Computed values

LiGaSi2O6 (C2/c), antimony substitutional on silicon, 1 in 8 / HSEsol / calculated largest energy gap near the Fermi level 2.252 eV / calculated HOMO-LUMO gap 1.720 eV / total spin moment m_s of the cell 1 Bohr magnetons / largest local magnetic moment (spin contribution) 0.238 Bohr magnetons
RbHSeO4 (P1), neutral missing hydrogen atom (site 2 of 3), 42-atom cell / HSE / calculated largest energy gap near the Fermi level 3.608 eV / calculated HOMO-LUMO gap 2.168 eV / total spin moment m_s of the cell 1 Bohr magnetons / largest local magnetic moment (spin contribution) 0.701 Bohr magnetons
cubic Hf3N4 (I-43d) / TPSSh / calculated largest energy gap near the Fermi level 1.663 eV / calculated HOMO-LUMO gap 1.663 eV [experiment: band gap 1.8 eV (cubic (c-Hf3N4))]
Y2OS2 (P2_1/c), iodine substitutional on sulfur (5-fold site), 1 in 16 / GGA-PBEsol (remark: doubtful: the moment doesn't fit the electron count, so bands are partly filled on this k-mesh) / calculated largest energy gap near the Fermi level 2.294 eV / calculated HOMO-LUMO gap 0.000 eV
wurtzite-stannite Cu2HgSiSe4 / HSE12 / calculated largest energy gap near the Fermi level 1.452 eV / calculated HOMO-LUMO gap 1.452 eV
Bi2O2Te (I4/mmm) / MN12-SX / calculated largest energy gap near the Fermi level 0.510 eV / calculated HOMO-LUMO gap 0.510 eV
rutile TiO2 / HSE / calculated largest energy gap near the Fermi level 3.383 eV / calculated HOMO-LUMO gap 3.383 eV [experiment: band gap 3.0 eV (rutile, direct)]
CsMg2Zn2As3 (Pmmm) / HISS / calculated largest energy gap near the Fermi level 1.687 eV / calculated HOMO-LUMO gap 1.687 eV
K2Ca2PAs (P4mm), neutral missing calcium atom, 24-atom cell / HSE / calculated largest energy gap near the Fermi level 1.119 eV / calculated HOMO-LUMO gap 0.000 eV / total spin moment m_s of the cell 2 Bohr magnetons / largest local magnetic moment (spin contribution) 0.218 Bohr magnetons
orthorhombic perovskite ScAlO3 / HISS / calculated largest energy gap near the Fermi level 7.578 eV / calculated HOMO-LUMO gap 7.578 eV
Sr8AuP5 (I-4), arsenic substitutional on phosphorus (site 2 of 2), 1 in 10 / GGA-PBEsol / calculated largest energy gap near the Fermi level 0.989 eV / calculated HOMO-LUMO gap 0.989 eV
Rb2P3 (Fmmm) / r²SCAN / calculated largest energy gap near the Fermi level 0.996 eV / calculated HOMO-LUMO gap 0.996 eV
Bi3O4Br (P4/mmm), neutral Br vacancy, 32-atom cell / r²SCAN / calculated largest energy gap near the Fermi level 1.101 eV / calculated HOMO-LUMO gap 0.000 eV
Cu2HgSiS3Te (Cm), cadmium substitutional on mercury, 1 in 4 / r2SCAN+SOC / calculated largest energy gap near the Fermi level 0.576 eV / calculated HOMO-LUMO gap 0.576 eV
NbVO5 (Pnma) / vdW-DF-C09 / calculated largest energy gap near the Fermi level 1.884 eV / calculated HOMO-LUMO gap 1.884 eV
Ca2Hf2Ge2O9Cl (P1), far pair / GGA-PBEsol / calculated largest energy gap near the Fermi level 1.925 eV / calculated HOMO-LUMO gap 1.925 eV
Zn3Al2O6 (R3m), neutral missing zinc atom (site 2 of 3), 44-atom cell / HSE / calculated largest energy gap near the Fermi level 2.668 eV / calculated HOMO-LUMO gap 0.376 eV / total spin moment m_s of the cell 2 Bohr magnetons / largest local magnetic moment (spin contribution) 0.558 Bohr magnetons
N5S5Cl (C2/c), iodine substitutional on chlorine, 1 in 4 / DD-r2SCANH / calculated largest energy gap near the Fermi level 2.219 eV / calculated HOMO-LUMO gap 2.219 eV
RbCl (R3m) / GGA-PBEsol / calculated largest energy gap near the Fermi level 4.751 eV / calculated HOMO-LUMO gap 4.751 eV [experiment: RbCl (rock salt, Fm-3m): band gap 8.5 eV (mostly low-temperature values)]
half-Heusler NbCoGe / mBEEF / calculated largest energy gap near the Fermi level 1.245 eV / calculated HOMO-LUMO gap 1.245 eV
Ba2AlTaO6 (Fm-3m), W substituting for Ta, 1 in 4 / HSE / calculated largest energy gap near the Fermi level 2.850 eV / calculated HOMO-LUMO gap 1.361 eV / total spin moment m_s of the cell 1 Bohr magnetons / largest local magnetic moment (spin contribution) 0.751 Bohr magnetons
α-Na3AlF6, neutral missing fluorine atom (site 1 of 3), 40-atom cell / HSE / calculated largest energy gap near the Fermi level 6.374 eV / calculated HOMO-LUMO gap 1.879 eV / total spin moment m_s of the cell 1 Bohr magnetons / largest local magnetic moment (spin contribution) 0.057 Bohr magnetons
Ca4IrO6 (R-3c), lanthanum substitutional on calcium (8-fold site), 1 in 16 / HSE / calculated largest energy gap near the Fermi level 2.680 eV / calculated HOMO-LUMO gap 0.114 eV / total spin moment m_s of the cell 3 Bohr magnetons / largest local magnetic moment (spin contribution) 0.561 Bohr magnetons
LaSe2 (C2/m), neutral interstitial copper atom, 24-atom cell / r²SCAN / calculated largest energy gap near the Fermi level 0.882 eV / calculated HOMO-LUMO gap 0.000 eV [experiment: LaSe2 (P21/c): band gap 1.06 eV (film, optical transmission)]
wolframite-type GaTaO4 (P2/c), Sc substituting for Ga, 1 in 4 / HSE / calculated largest energy gap near the Fermi level 5.159 eV / calculated HOMO-LUMO gap 5.159 eV [experiment: undoped GaTaO4 (P2/c): band gap 4.61 eV (powder, diffuse reflectance)]
GaSH (P1) / DD-RSH-CAM / calculated largest energy gap near the Fermi level 3.823 eV / calculated HOMO-LUMO gap 3.823 eV
NaSc7C6 (P2_1), far pair / HSE / calculated largest energy gap near the Fermi level 0.888 eV / calculated HOMO-LUMO gap 0.000 eV
stannite-type Cu2ZnGeS4, vanadium substitutional on copper, 1 in 10 / HSE (remark: doubtful: the moment doesn't fit the electron count, so bands are partly filled on this k-mesh) / calculated largest energy gap near the Fermi level 0.944 eV / calculated HOMO-LUMO gap 0.000 eV / total spin moment m_s of the cell 1.25 Bohr magnetons / largest local magnetic moment (spin contribution) 1.244 Bohr magnetons [experiment: undoped Cu2ZnGeS4 (stannite, I-42m): band gap 2.25 eV (300 K, direct)]
alpha-cristobalite SiO2 / LDA / calculated largest energy gap near the Fermi level 5.500 eV / calculated HOMO-LUMO gap 5.500 eV [experiment: SiO2 (amorphous, fused silica): band gap 9.0 eV (298 K)]
CsAgPbF6 (P312), neutral missing fluorine atom, 27-atom cell / HSE / calculated largest energy gap near the Fermi level 2.167 eV / calculated HOMO-LUMO gap 2.167 eV / total spin moment m_s of the cell 1 Bohr magnetons / largest local magnetic moment (spin contribution) 0.613 Bohr magnetons
Cd3ZnTe4 (P-4m2), indium substitutional on cadmium (site 1 of 2), 1 in 12 / HSE / calculated largest energy gap near the Fermi level 1.243 eV / calculated HOMO-LUMO gap 0.000 eV
Ruddlesden–Popper Sr4Ti3O10, bromine substitutional on oxygen (site 1 of 4), 5% Br / HSE (remark: doubtful: the k-mesh, or the interpolation on it, may be too coarse) / calculated largest energy gap near the Fermi level 3.363 eV / total spin moment m_s of the cell 0.000 Bohr magnetons / largest local magnetic moment (spin contribution) 0.000 Bohr magnetons [experiment: Sr4Ti3O10 (I4/mmm): band gap 3.39 eV (film, 49.3 nm, in the basal plane, ellipsometry and reflectivity)]